First-principles data

1. NiTa2O6 in P-1, +2% biaxial strain in the (001) plane: r²SCAN net magnetic moment μ 0.22 μB/atom
2. Sr2AlFeO6 in P4/mmm: rVV10 net magnetic moment μ 0.33 μB/atom
3. Pd4Ni3 in R-3m, spins antiparallel between neighbouring (11-20) planes: PW91 net magnetic moment μ 0.00 μB/atom
4. Na2VCS in P-6m2: RPBE net magnetic moment μ 0.27 μB/atom
5. PdNiV in P4/nmm: BLYP net magnetic moment μ 0.33 μB/atom
6. HfNbVIrO8 in Pmmm: r²SCAN net magnetic moment μ 0.08 μB/atom
7. Ni3Pd in Fm-3m: GGA-PBEsol net magnetic moment μ 0.50 μB/atom; vs lab value: Ni0.75Pd0.25 (alloy, Fm-3m): saturation moment per atom 0.59 μB
8. Cr3Mn3Zn2C2 in P4mm: r²SCAN+rVV10 net magnetic moment μ 1.72 μB/atom
9. MnMg2S3 in I-4m2: HSE net magnetic moment μ 0.00 μB/atom
10. Mn3SSe2 in C2/m: LDA net magnetic moment μ 0.00 μB/atom
11. CoPtNi6 in P4/mmm: GGA-PBEsol net magnetic moment μ 0.75 μB/atom
12. ErAs in Fm-3m: WC (remark: not the ground state) net magnetic moment μ 1.37 μB/atom
13. TiCoPtAl in Pmmm: GGA-PBE net magnetic moment μ 0.23 μB/atom
14. α-NaFeO2: optB86b-vdW (remark: not the ground state) net magnetic moment μ 1.17 μB/atom; vs lab value: saturation moment per atom 1.25 μB (in a saturating field, pulsed-field magnetization to 25 T)
15. Mo2Cr21C6 in Fm-3m: GGA-PBE net magnetic moment μ 0.00 μB/atom
16. SnVS2Se2, ultrathin sheet: HSE net magnetic moment μ 0.22 μB/atom